[MACE-MPA-0 (machine-learned potential)] intermetallic HfScCu (No. 129): volume = 19.4 Å³ per atom
[vdW-DF2] RbBiS2 (rubidium bismuth sulfide) (No. 166): ΔH_f = -1.08 eV per atom
[LDA] tetragonal Fe2B (I4/mcm), at 8 GPa: density of states N(E) averaged over approximately E_F ± 0.2 eV = 0.744 states/eV per atom, electron spin polarization in an energy window around E_F = -23.94 %, highest spin magnetic moment among all atomic sites = 1.977 μ_B [experiment: Fe2B (tetragonal CuAl2-type, I4/mcm) at ambient pressure: ordered moment 1.9 μB (for Fe)]
[B3LYP] ScAlN2 (scandium aluminum nitride) (No. 115), at a pressure of 1.5 GPa: calculated minimum vertical band gap = 4.722 eV
[HSE06] Cu3AsS4 (P-43m), +2.4% biaxial strain in the (001) plane (remark: doubtful): calculated band gap E_g = 0.34 eV [experiment: unstrained Cu3AsS4 (Pmn21): band gap 1.24 eV]
[HSE06] BaSrCdMoO6 (No. 216), in the unit cell of BaSrZnMoO6: calculated band gap E_g = 3.54 eV
[HSE06] LuCuO2 (lutetium copper oxide) (No. 166), -1% (10-10) biaxial strain: volume = 14.5 Å³ per atom
[r²SCAN] intermetallic V2In (No. 139): unit cell dimension a = 3.185 angstrom, lattice parameter c = 9.389 angstrom, density = 7.558 g/cm3, average distance from each atom to its closest neighbor = 2.626 angstrom, shortest bond length from In to its first coordination sphere = 2.885 angstrom, longest In–X distance (X = first-shell neighbor) = 3.185 angstrom
[LAK] Lu2NS (No. 194) (remark: doubtful: it includes the strain energy of another functional's geometry): ΔH_f = -1.94 eV per atom
[PET-OMat-S+D3(BJ) (machine-learned potential)] In4AlSb5 (indium aluminum antimonide) (No. 119), +2.25% [110]/[001] shear strain: strain energy = 1.456 meV/atom, τ_shear = 0.601 GPa
[PET-MAD-S 1.6 (machine-learned potential)] Ca2AlSi (calcium aluminum silicide) (No. 38): bulk modulus K = 45 GPa
[PBEsol] CuZrGe (I4/mmm) (remark: without LO-TO splitting): ω_max(Γ) = 256 cm-1
[PBEsol] RbPbBr3 (rubidium lead bromide) (No. 62): volume = 34.7 Å³ per atom
[PET-OMat-S (machine-learned potential)] Sc2AsSe (No. 194): bulk modulus K = 79 GPa
[PET-OMat-S (machine-learned potential)] MgCdSi2Sb4 (No. 82): bulk modulus K = 42 GPa
[r²SCAN] Al3BN4 (No. 215): softest optical mode frequency at q = 0 (negative if unstable) = 350.2 cm-1